Simulation summary

Calculations on GeSi5N8 [F-43m] with r²SCAN (remark: without LO-TO splitting) yield a highest phonon wavenumber at q = 0 (without LO–TO splitting) of 989 cm-1.

With MACE-MPA-0 (machine-learned potential), we obtain for Ga3NPSb [P3m1] (at 4 GPa) (remark: without LO-TO splitting) a highest phonon wavenumber at q = 0 (without LO–TO splitting) of 455 cm-1.

Calculations on CuAg3In2 [P2/m] with HSE06 (remark: without LO-TO splitting) yield a highest phonon wavenumber at q = 0 (without LO–TO splitting) of 147 cm-1.

With PBEsol, we obtain for TaWMoSi6 [Fmm2] (remark: without LO-TO splitting) a highest phonon wavenumber at q = 0 (without LO–TO splitting) of 416 cm-1.

Calculations on CoVO3 [Cmcm] with PET-OMat-S (machine-learned potential) (remark: without LO-TO splitting) yield a highest phonon wavenumber at q = 0 (without LO–TO splitting) of 928 cm-1.

With PBEsol, we obtain for Ag2SbOF5 [Imm2] (remark: without LO-TO splitting) a highest phonon wavenumber at q = 0 (without LO–TO splitting) of 710 cm-1.

With PBEsol, we obtain for In2Ga2N3As [Pmm2] ((010) plane strained biaxially by +3.6%) (remark: without LO-TO splitting) a highest phonon wavenumber at q = 0 (without LO–TO splitting) of 527 cm-1.

Calculations on InGa4N5 [Imm2] with PBEsol (remark: without LO-TO splitting) yield a highest phonon wavenumber at q = 0 (without LO–TO splitting) of 673 cm-1.

Calculations on Sr3Bi2Se6 [R-3m] (uniaxial strain ∥ [1-100]: -1%) with rVV10 (remark: without LO-TO splitting) yield a highest phonon wavenumber at q = 0 (without LO–TO splitting) of 192 cm-1.

Calculations on 8H-ZnS [P63mc] (-1.2% biaxial strain in the (10-10) plane) with MACE-MPA-0 (machine-learned potential) (remark: without LO-TO splitting) yield a highest phonon wavenumber at q = 0 (without LO–TO splitting) of 324 cm-1. Measurements on unstrained ZnS (F-43m) find a highest zone-centre phonon of 278 cm⁻¹ (at 16 K, by Raman scattering).

With PET-OMAD-S+D3(BJ) (machine-learned potential), we obtain for Re2MoS5Se [Cm] (remark: without LO-TO splitting) a highest phonon wavenumber at q = 0 (without LO–TO splitting) of 425 cm-1.

Calculations on AgGeSeF [P4/nmm] with PBEsol (remark: without LO-TO splitting) yield a highest phonon wavenumber at q = 0 (without LO–TO splitting) of 250 cm-1.

With PET-OMAD-S+D3(BJ) (machine-learned potential), we obtain for CsNaLiSb [R3m] (remark: without LO-TO splitting) a highest phonon wavenumber at q = 0 (without LO–TO splitting) of 316 cm-1.

Calculations on ScHfIr2 [Cmmm] with PBEsol (remark: without LO-TO splitting) yield a highest phonon wavenumber at q = 0 (without LO–TO splitting) of 271 cm-1.

Calculations on Fe2PtPd [P4/mmm] ((001) plane strained biaxially by +1.6%) with r²SCAN (remark: without LO-TO splitting) yield a highest phonon wavenumber at q = 0 (without LO–TO splitting) of 241 cm-1.

Calculations on NiCuSn4 [P4/mmm] (applied [110]–[001] shear of +1.2%) with PBEsol (remark: without LO-TO splitting) yield a highest phonon wavenumber at q = 0 (without LO–TO splitting) of 174 cm-1.

With r2SCAN+D3(BJ), we obtain for AuSbS2 [Pnma] (remark: without LO-TO splitting) a highest phonon wavenumber at q = 0 (without LO–TO splitting) of 330 cm-1.

With optPBE-vdW, we obtain for IrSF [P3m1] (at 6 GPa) (remark: without LO-TO splitting) a highest phonon wavenumber at q = 0 (without LO–TO splitting) of 467 cm-1.

Calculations on NbWSiC3 [P3m1] with HSE06 (remark: without LO-TO splitting) yield a highest phonon wavenumber at q = 0 (without LO–TO splitting) of 764 cm-1.

Calculations on Ca2GaSbO6 [C2/m] with r²SCAN (remark: without LO-TO splitting) yield a highest phonon wavenumber at q = 0 (without LO–TO splitting) of 775 cm-1.

Calculations on TaVO5 [P-1] with PBEsol (remark: without LO-TO splitting) yield a highest phonon wavenumber at q = 0 (without LO–TO splitting) of 938 cm-1.

Calculations on CuZn3Te4 [P-43m] (+2% equibiaxial strain in (110), other strain components zero) with r²SCAN (remark: without LO-TO splitting) yield a highest phonon wavenumber at q = 0 (without LO–TO splitting) of 168 cm-1.

With MACE-MPA-0 (machine-learned potential), we obtain for MgV2O6 [C2/m] (remark: without LO-TO splitting) a highest phonon wavenumber at q = 0 (without LO–TO splitting) of 991 cm-1. When it is measured, the highest zone-centre phonon is 922 cm⁻¹ (monoclinic brannerite-type, powder, 300 K, Raman).

Calculations on YGaN2 [P2/m] with PBEsol (remark: without LO-TO splitting) yield a highest phonon wavenumber at q = 0 (without LO–TO splitting) of 704 cm-1.